Computed values

At the PET-OMat-S (machine-learned potential) level, Sn on the In site (Sn(In)) (site 2 of 2) in In₂GaSb₃ (P3m1) (1 in 8) shows an energy of substitution of 0.35 eV.
According to HSE06@PBE, LiNbF6 (R-3) has a calculated maximum gap around the Fermi energy of 8.103 eV and a calculated occupied-unoccupied gap of 8.103 eV.
At the PBEsol level, a Pb₂P₂S₇(001) slab (C2) (14.6 Å film) shows a CBM depth below vacuum of 4.13 eV.
At the HSE06 level, an In₆SbAs₂P₃(10-10) slab (P31m) (19.5 Å film) shows a CBM depth below vacuum of 4.02 eV.
According to r2SCAN+rVV10, Si on the Al site (Si(Al)) (site 3 of 4) in TiMoAl₄ (Amm2) (1 in 24) (remark: doubtful: it includes the strain energy of another functional's geometry) has an energy of substitution of 0.11 eV.
Experiment gives the (0001) surface of Ru (P63/mmc) a work function of 5.52 eV (single crystal, (0001) face, photoemission). According to PBEsol, the (0001) surface of hcp Ru (P63/mmc) (12.7 Å film) has a work function φ of 5.15 eV.
At the GLLB-SC level, zinc silicon nitride (ZnSiN₂) (R3m) shows a conduction-band effective mass of 0.26 m₀.
Experimentally, GaP (zinc-blende, F-43m) has a surface energy of 1.9 J/m² ((110) face). At the LDA level, the (0001) surface of gallium phosphide (GaP) (R-3m) (12.9 Å film) (remark: doubtful: it includes the strain energy of another functional's geometry) shows a surface energy γ of 1.62 J/m².
At the PBE0@PBE level, a freestanding sheet of portlandite CaH₂O₂ (2 layers) shows an ionisation energy of 6.64 eV.
According to PBEsol, a (10-10)-oriented film of Sc₂GaN₃ (about 8 Å thick ({211} on the underlying cubic axes), with Bi for the outermost Sc) has a work function φ of 4.17 eV.
As measured, Mo2S3Se (alloy, P63/mmc) has an optical gap of 1.79 eV (1 layer, photoluminescence). At the GFN1-xTB (tight binding) level, Mo2S3Se (P-6m2) (remark: doubtful: it relaxed to a cell whose proportions differ from the given one's by over 8%) shows a calculated maximum gap around the Fermi energy of 0.683 eV and a calculated occupied-unoccupied gap of 0.683 eV.
At the PBE level, Zr on the Sc site (Zr(Sc)) in ScFe₂ (Fd-3m) (1 in 8) shows an a-axis lattice constant of 6.981 Å, an average nearest-neighbor distance at the 16-coordinate dopant site of 2.929 Å and a relative change in volume per atom of 0.388 %.
According to MACE-MPA-0+D3(BJ) (machine-learned potential), As on the Si site (As(Si)) in SiGe (R-3m) (1 in 14) has an energy of substitution of -0.01 eV.
At the PET-MAD-S 1.6 (machine-learned potential) level, K₄Se₅S (Cm) shows an atomic volume of 30.8 Å³ per atom.
At the PBE+D3(BJ) level, a freestanding sheet of cadmium chloride (CdCl₂) (R-3m) (1 layer) shows a cleavage energy of 0.19 J/m².
At the LDA level, the (010) surface of TiTaW2 (Cmm2) (6.8 Å film) shows a work function φ of 4.99 eV.